Simulation summary

evGW@r2SCAN predicts that GaAlP₂Te₄Se₄ (P1) has a theoretical energy band gap of 1.90 eV. PBEsol predicts that Pt₅Co₃ (P4/mmm) has a theoretical energy band gap of 0.00 eV. PBEsol gives the CoCr(001) surface (Pmma) (thickness t = 17.2 Å) a theoretical energy band gap of 0.00 eV. HSE06 gives a (100)-oriented slab of Zn₂Ge₃O₈ (~10 Å thick, indexed on the ordered crystal's axes, outermost Zn replaced by Cd) a theoretical energy band gap of 3.40 eV. HSE06 predicts that the In₂CuNi₂(101̄0) surface (P3̄m1) (thickness t = 7.1 Å) has a theoretical energy band gap of 0.00 eV. r2SCAN+SOC predicts that the IrRu₅(101̄0) surface (P6̄2m) (thickness t = 4.0 Å) has a theoretical energy band gap of 0.00 eV. PBEsol gives the (110) surface of ScRhCuAl (F-43m) (6.5 Å film) a theoretical energy band gap of 0.00 eV. HSE06 gives the ZnSiO₃(001) surface (Pnma) (thickness t = 9.6 Å) a theoretical energy band gap of 4.45 eV. HISS predicts that the WZn₂O₄(001) surface (C2/c) (thickness t = 6.5 Å) (remark: doubtful: the cells may differ in a second way, such as a distortion that only some of them made, so their differences needn't come from the stated change) has a theoretical energy band gap of 2.59 eV. vdW-DF3-opt2 predicts that a (110) film of Ir2Co2NiAl5 (about 8 Å thick ({101} on the underlying tetragonal axes)) has a theoretical energy band gap of 0.00 eV. When In2ZnS4 (hexagonal layered, P63mc) is measured, the band gap is 2.88 eV (few layers, 20 layers, optical absorption). HSEsol predicts that an isolated sheet of hexagonal In₂ZnS₄ (P6₃mc) (1L) has a theoretical energy band gap of 0.31 eV. TASK predicts that the CuNiScMg(110) surface (F4̄3m) (thickness t = 8.8 Å) has a theoretical energy band gap of 0.00 eV. HISS+SOC predicts that the CaSrBa₂(110) surface (P4mm) (thickness t = 6.8 Å) has a theoretical energy band gap of 0.00 eV. HISS predicts that InPdSr (P6̄2m) has a theoretical energy band gap of 0.00 eV. HSE06 gives CaBaN₄ (C2) a theoretical energy band gap of 0.00 eV. HSE12 gives the MnSrTeO₆(112̄0) surface (P312) (thickness t = 5.1 Å) a theoretical energy band gap of 3.63 eV. PBEsol predicts that Hg₂CdS₂Se (Cmc2₁) has a theoretical energy band gap of 0.00 eV. HISS predicts that the K₃OBr(100) surface (P4/mbm) (thickness t = 14.5 Å) has a theoretical energy band gap of 2.00 eV. HSE06 gives the Ga₂Ni₃Ba(100) surface (P1̄) (thickness t = 8.2 Å) a theoretical energy band gap of 0.00 eV. HSE06 gives NiDy₂BaO₅ (Immm) (remark: doubtful) a theoretical energy band gap of 2.71 eV. r2SCAN predicts that MoZrHf (I4mm) has a theoretical energy band gap of 0.00 eV. HSE12s predicts that Pb2SnS3 (Immm) has a theoretical energy band gap of 0.29 eV. LDA predicts that a (100)-oriented slab of PdMgSr (approximately 8 Å thick) has a theoretical energy band gap of 0.00 eV. PBEsol gives the NiCo₃(100) surface (Pmmn) (thickness t = 11.9 Å) a theoretical energy band gap of 0.00 eV.